| formula | space group | system | method | remark | calculated band gap [eV] | observed |
|---|---|---|---|---|---|---|
| beta-CuCNS | R3m | - | HSE | - | 3.54 | band gap = 3.6 eV (beta, hexagonal (rhombohedral), powder, UV-visible absorption) |
| AsCl5 | P21/c | - | GW (G0W0 from PBE) | - | 3.39 | - |
| Pt2NiGe3 | R3m | - | r2SCAN+rVV10 | - | 0.00 | - |
| tetragonal CaTiO3 | I4/mcm | +0.75% uniaxial strain parallel to [110] | evGW0@r2SCAN | - | 4.39 | unstrained CaTiO3 (orthorhombic, Pnma): band gap = 3.6 eV |
| ScHfN | P-6m2 | at 2.5 gigapascals | GGA-PBEsol | - | 0.00 | - |
| RbRuTe2 | C2/c | at 1.5 gigapascals | HSE | - | 0.00 | - |
| InB3P3As | Cm | at 2 gigapascals | GGA-PBEsol | - | 0.00 | - |
| WMo2Te6 | C2/m | -1.2% (001) biaxial strain | HSE | - | 0.00 | - |
| zinc blende CdS | - | strained +2.25% in shear between [110] and [001] | DD-RSH-CAM | - | 2.55 | unstrained CdS (sphalerite, F-43m): band gap = 2.42 eV (298 K) |
| HfZr2VN4 | C2 | ferromagnetic configuration | HISS | - | 0.00 | - |
| CuInTe2 | Pmn21 | -3% (001) biaxial strain | r²SCAN | - | 0.00 | unstrained CuInTe2 (I-42d): band gap = 1.0 eV |
| Ti4W5 | P-3m1 | -2% (10-10) biaxial strain | GGA-PBEsol | - | 0.00 | - |
| ordered AlP0.5Sb0.5 | Fdd2 | ordered I-4 structure | M06-HF | - | 5.64 | - |
| Ag3AsO4 | P-43n | at 4 gigapascals | HSE | doubtful | 1.15 | Ag3AsO4 (P-43n) at ambient pressure: band gap = 1.55 eV (powder, diffuse reflectance) |
| MnCo2Ga3 | P4/mmm | at 8 GPa | PBEsol+DMFT | - | 0.00 | - |
| IrPb2 | C2/m | - | r²SCAN | - | 0.00 | - |